Q: What does DFT-PBEsol give for molybdenum cobalt silicide (Mo₂Co₃Si) in #194 (in the Mn₂Co₃Si lattice)?
A: The C44 is 150.4 GPa, the polycrystalline Poisson's ratio ν (Hill average) is 0.276, the longitudinal sound velocity v_l (polycrystalline) is 7.666 km s⁻¹, the speed of sound (shear waves, polycrystal) is 4.263 km s⁻¹ and the Debye temperature from elastic constants is 629.1 K.

Q: What does DFT-PBEsol give for In₆N₄PAs in #156?
A: The lowest zone-center optical phonon frequency (negative if imaginary) is 29.77 1/cm.

Q: What does GFN1-xTB (tight binding) give for fcc rhodium (uniaxial strain ε = +2% along [110])?
A: The volume per atom is 14.4 Å³ per atom.
In experiments on unstrained Rh (Fm-3m), the volume is 13.75 Å³/atom (diffraction).

Q: What does DFT-r2SCAN give for InAlPSb in P3m1?
A: The C33 is 131.1 GPa, the C44 is 25.30 GPa, the polycrystalline Poisson's ratio ν (Hill average) is 0.274, the hardness (Vickers, empirical estimate) is 4.877 GPa, the longitudinal sound velocity v_l (polycrystalline) is 4.834 km s⁻¹ and the speed of sound (shear waves, polycrystal) is 2.696 km s⁻¹.

Q: What does DFT-HSE06 give for ordered BeAl₀.₅Ga₀.₅SiN₃ in #1?
A: The unit-cell parameter a is 5.126 Å, the b-axis length is 5.128 Å, the lattice constant c is 5.620 Å, the density ρ is 3.882 g/cm³ and the average nearest-neighbour interatomic distance is 1.764 Å.

Task: estimate the DFT (LDA) result for intermetallic Ru₆Pt₆CuNi₃ in #42 (in the Ru₆Co₆CuNi₃ lattice).
Answer: DOS within ~0.4 eV of E_F 1.124 states/eV per atom

Q: What does DFT-PBEsol give for intermetallic HfRuIn₅ in #123?
A: The calculated energy band gap is 0.00 eV.

Task: estimate the r²SCAN+D3(BJ)-ATM+SOC result for titanium hafnium molybdenum carbide (Ti₂HfMoC₄) in #12.
Answer: DOS within ~0.2 eV of E_F 0.321 states/eV per atom

Q: What does r²SCAN+rVV10 give for HfZrS3Te in P3m1?
A: The volume per atom is 24.8 Å³ per atom.

Q: What does DFT-HSE06 give for ordered Mg₀.₅Hg₀.₂₅Zn₀.₂₅Se₀.₇₅S₀.₂₅ in #8 (under an applied pressure of 1.5 GPa)?
A: The calculated E_g^dir is 2.311 eV and the hole eff. mass (directional harmonic avg.) is 0.398 m_e.

Q: What does DFT-PBEsol give for B2 NiMn in Pm-3m (+2% uniaxial strain along [001], other dimensions held)?
A: The DOS within ~0.2 eV of E_F is 0.761 states/eV per atom, the mean Fermi speed is 3.317 10⁵ m/s, the spin polarisation of the electronic states near the Fermi level is -64.44 %, the maximum local spin moment is 3.453 μB, the ΔE vs. the undeformed cell is 2.212 meV atom⁻¹ and the applied uniaxial stress (σ > 0 for tension) is 3.349 GPa.

Q: What does PET-OMat-S (machine-learned potential) give for TaVNi4 in Pmmn?
A: The B_0 is 203 GPa.

Task: estimate the vdW-DF-cx result for Ti2W2Co2NiPt in Cmmm (-1% biaxial strain in the (001) plane).
Answer: calculated energy band gap 0.00 eV

Task: estimate the SCAN result for Sc₄SnSb₂Se in #121 (remark: doubtful).
Answer: hole eff. mass (directional harmonic avg.) 1.150 m_e

Task: estimate the DFT (LDA) result for Li₂Ge₂Te₃ in #12.
Answer: 50th-percentile optical transition energy 1.973 eV

Q: What does PBEsol+DMFT give for intermetallic Ca₂CoPt₃ in #166 (remark: not the ground state)?
A: The largest persistent d-electron local moment in the paramagnet is 0.972 μB, the max. instantaneous d moment is 1.629 μB and the quasiparticle mass renormalisation is 1.920.

Q: What does r²SCAN+D4+SOC give for C₁₀H₁₁NTe in #2 (under an applied pressure of 1 GPa)?
A: The effective mass of electrons is 1.96 m_e.

Q: What does r²SCAN+rVV10 give for intermetallic Co₃Cu₂AgIn₂ in #160?
A: The net magnetization is 0.63 μB/atom.

Q: What does DFT-PBEsol give for intermetallic MnPt₄Ni₄ in #139?
A: The net magnetization is 0.73 μB/atom.

Q: What does DFT-PBEsol give for GaAl₂BN₄ in #44?
A: The effective mass of electrons is 0.30 m_e.

Q: What does DFT-r2SCAN give for BaPbUCoO₆ in #119?
A: The net magnetization is 0.30 μB/atom.

Task: estimate the DFT-PBEsol result for TiRhCoTl in F-43m (remark: without LO-TO splitting).
Answer: maximum zone-center phonon frequency (no LO-TO splitting) 199 1/cm

Task: estimate the rev-vdW-DF2 result for rhombohedral graphite (carbon) in #166 (uniaxial [0001] strain of +2%, laterally clamped).
Answer: reflectivity at 589 nm 27.76 %, refractive index at 589 nm 2.557, absorption index k at 589 nm 1.227, refractive index at 193 nm 0.945 and absorption index k at 193 nm 0.415
Experiment gives unstrained C (diamond, Fd-3m) a refractive index of 2.4 (293 K).

Q: What does DFT-r2SCAN give for palladium boride (Pd₂B) in #58 (+2.25% biaxial strain parallel to (001))?
A: The volume per atom is 13.0 Å³ per atom.
In the lab, unstrained Pd2B (Pnnm) shows a volume of 12.47 Å³/atom (diffraction).

Q: What does DFT-PBEsol give for In₅AlP₄Sb₂ in #8 (uniaxial strain ε = +1% along [010])?
A: The volume per atom is 27.5 Å³ per atom.

Q: What does SCAN+rVV10 give for strontium lead chromium oxide (SrPbCr₂O₈) in #119 (in the SrCaCr₂O₈ lattice)?
A: The calculated energy band gap is 2.22 eV.

Task: estimate the optB88-vdW result for intermetallic Ti₂Cu₃ in #139 (+1% biaxial strain parallel to (001)).
Answer: net magnetization 0.17 μB/atom

Task: estimate the DFT-HSE06 result for beta-manganese pyrovanadate in #12 (-1.6% biaxial strain parallel to (001)).
Answer: volume per atom 12.6 Å³ per atom
Experiment gives unstrained Mn2V2O7 (C2/m) a volume of 12.85 Å³/atom (diffraction).

Q: What does DFT (LDA) give for Ti4CdAg in Pmmn (remark: doubtful: it includes the strain energy of another functional's geometry)?
A: The E_form is -0.08 eV per atom.

Q: What does EAM (force field) give for Co9AgCu2 in P-1?
A: The volume per atom is 11.8 Å³ per atom.

Q: What does PBEsol+DMFT give for intermetallic FePt₃Pd₃ in #8?
A: The largest persistent d-electron local moment in the paramagnet is 2.914 μB and the max. instantaneous d moment is 3.056 μB.

Q: What does DFT-PBEsol give for LiAlSiGeO₆ in #3 (-0.5% biaxial strain parallel to (010))?
A: The hole eff. mass (directional harmonic avg.) is 2.457 m_e, the ΔE vs. the undeformed cell is 0.248 meV atom⁻¹ and the mean biaxial stress (tension positive) is -0.548 GPa.